crystal	space group	case	functional	remark	highest Γ-point phonon frequency [1/cm]	experiment
rhombohedral B₅P₃AsSb	R3m	-	DFT (PBEsol)	without LO-TO splitting	807	-
SnAuAgIn	P42/mmc	-	DFT (PBEsol)	without LO-TO splitting	137	-
monoclinic PdCo₄Pt	P2/m	-	DFT (PBEsol)	without LO-TO splitting	302	-
Ga2Al2As3Sb	Fmm2	-	GFN1-xTB (tight binding)	without LO-TO splitting	331	-
Sr3STe2	P-3m1	-	DFT (r2SCAN)	without LO-TO splitting	209	-
tetragonal mercury(II) tungstate (HgWO₄)	I4₁/a	-	vdW-DF-cx	without LO-TO splitting	883	HgWO4 (C2/c): highest zone-centre phonon = 924 cm⁻¹ (powder, Raman scattering at ambient pressure)
rhombohedral In₇NAs₆	R3m	-	PET-OMat-S (machine-learned potential)	without LO-TO splitting	473	-
Nb2GaC MAX phase	P63/mmc	-	HSE12	without LO-TO splitting	667	-
tetragonal K₄OBrI	I4mm	-	DFT (r2SCAN)	without LO-TO splitting	288	-
B19 IrMo	Pmma	-3% uniaxial deformation along [001]	DFT (PBEsol)	without LO-TO splitting	249	-
Be3CdZn2Te6	P3m1	-	DFT (r2SCAN)	without LO-TO splitting	482	-
orthorhombic Ga₂Co₃Ge	Cmmm	-	PET-OMat-S (machine-learned potential)	without LO-TO splitting	248	-
tetragonal bismuth orthotantalate (BiTaO₄)	I4₁/a	-	DFT (r2SCAN)	without LO-TO splitting	808	-
Rb2CdF4	I4/mmm	+0.8% biaxial strain in the (001) plane	r2SCAN+D3(BJ)-ATM	without LO-TO splitting	417	-
cubic Ni₇Co	Fm-3m	same cell size and shape as CoIr₇	hybrid DFT (HSE06)	without LO-TO splitting	191	-
tetragonal AuRu₂Sc₃	P4/mmm	-	SevenNet-0 (machine-learned potential)	without LO-TO splitting	237	-